First-principles data

At the PBEsol level, the (11-20) facet of ordered GaP0.2As0.8 in R3m, rhombohedral (d_slab = 7.9 Å) shows a calculated band gap E_g of 0.95 eV. Measurements on bulk GaP0.2As0.8 (alloy, F-43m) find a band gap of 1.62 eV (300 K).
At the PBE0@PBE level, ordered AlAs0.5P0.5 in P-4m2, tetragonal shows a calculated band gap E_g of 2.54 eV.
According to RPBE, the (11-20) surface of CuInTe2 in P3m1 (4.4 Å film) has a calculated band gap E_g of 1.17 eV. Experiment gives bulk CuInTe2 (I-42d) a band gap of 0.95 eV.
According to r2SCAN, the (0001) facet of ScSn3 in P63/mmc, hexagonal (d_slab = 11.3 Å) has a calculated band gap E_g of 0.00 eV.
At the HSE06@PBE level, BaSrPb2O6 in Imm2, orthorhombic shows a calculated band gap E_g of 0.79 eV.
At the PBE level, the (110) surface of Mg3ZnO4 in P4/mmm (8.5 Å film) shows a calculated band gap E_g of 2.34 eV.
According to rSCAN, a 2D sheet of Cu2WS2Se2 in Fmm2, orthorhombic (2-layer-thick film) has a calculated band gap E_g of 1.33 eV.
According to rSCAN, Mo3Fe3Ge2 in Pmmm, orthorhombic has a calculated band gap E_g of 0.00 eV.
According to r2SCAN, BiCuSeO in P4/nmm, tetragonal has a calculated band gap E_g of 0.55 eV. As measured, BiCuSeO (P4/nmm) has a band gap of 0.8 eV (ZrSiCuAs type, indirect).
At the HSE06 level, GaAl4P4As in R3m shows a calculated band gap E_g of 2.11 eV.
According to LDA (VWN), the (0001) facet of ε-Fe (d_slab = 7.7 Å) (remark: doubtful) has a calculated band gap E_g of 0.00 eV. When bulk Fe (Im-3m) is measured, the band gap is 0 eV (a metal, no gap).
According to PBE, the (100) facet of ZrVSi2 in Pmn21, orthorhombic (d_slab = 5.5 Å) has a calculated band gap E_g of 0.00 eV.